Computed values

With DFT-LDA, we obtain for titanium arsenide (TiAs) in P63/mmc (starting from the P63/mmc structure) a calculated band gap of 0.0 eV.
Calculations on Pb5STe4 in R3m with DFT (PBEsol) yield an electron effective mass of 0.35 mₑ.
With DFT-LDA, we obtain for Ti2SiGe in P-6m2 (remark: doubtful) a DOS near EF (about ±0.2 eV) of 0.487 states/eV per atom.
With r2SCAN meta-GGA, we obtain for ZrTi4N5 in I4/m (+2% biaxial strain in (001), no Poisson relaxation) an average nearest-neighbour interatomic distance of 2.125 Å, a d_min(Ti–first shell) of 2.114 Å and a longest center-to-vertex distance in the Ti coordination polyhedron of 2.242 Å.
With DFT (PBE), we obtain for hexagonal barium titanate in P63/mmc a calculated band gap of 1.8 eV. Experimentally, BaTiO3 (P4mm) has a band gap of 3.2 eV.
Calculations on eta-Fe5Si3 (-1.2% biaxial strain parallel to (0001)) with DFT (PBEsol) yield a net magnetization of 0.8 μB per atom. In the lab, unstrained Fe5Si3 (D8_8 (Mn5Si3 type), P63/mcm) shows a saturation moment per atom of 0.606 μB (0 K).
With rev-vdW-DF2, we obtain for rocksalt titanium nitride in Fm-3m ([111] axis strained uniaxially by -0.75%) a DOS near EF (about ±0.2 eV) of 0.419 states/eV per atom, an average Fermi velocity of 7.052 10⁵ m/s, an E_strain of 0.677 meV per atom and a uniaxial tensile stress (negative in compression) of -3.145 GPa.
With LAK, we obtain for CdSn3O4 in P4mm a hole effective mass (harmonic mean over directions) of 0.823 mₑ.